Measurements on MnTiO3 (R-3) find an ordered moment of 4.529 μB (for Mn, 5 K, neutron powder diffraction). We ran r2SCAN on manganese titanate-I and found that its highest magnetic moment on any atom is 4.05 Bohr magnetons, its net magnetization is 0.00 T and its energy of the lowest non-ferromagnetic order relative to the ferromagnetic state is -46 meV per magnetic atom.
When ordered V5Ge1.5Si1.5 (Fmm2, #42) is calculated with r2SCAN, the highest magnetic moment on any atom is 0.74 Bohr magnetons, the net magnetization is 0.00 T, the magnitude of the spin polarisation P at the Fermi energy is 0.00 % and the energy of the lowest non-ferromagnetic order relative to the ferromagnetic state is -4 meV per magnetic atom.
When Li4Ni3Sn(PO4)4 (Pm, #6) is calculated with r²SCAN+U (remark: the magnetic order is undecided), the highest magnetic moment on any atom is 1.72 Bohr magnetons, the net magnetization is 0.08 T and the energy of the lowest non-ferromagnetic order relative to the ferromagnetic state is -6 meV per magnetic atom.
When GdRhIn2 (Cmcm) is calculated with r2SCAN, the highest magnetic moment on any atom is 7.11 Bohr magnetons, the net magnetization is 0.99 T, the magnitude of the spin polarisation P at the Fermi energy is 15 % and the energy of the lowest non-ferromagnetic order relative to the ferromagnetic state is 13 meV per magnetic atom.
We ran r²SCAN+U on Li4Ni(PO4)2 (P21/c, #14) (remark: the magnetic order is undecided) and found that its highest magnetic moment on any atom is 1.69 Bohr magnetons, its net magnetization is 0.00 T and its energy of the lowest non-ferromagnetic order relative to the ferromagnetic state is 0.0 meV per magnetic atom.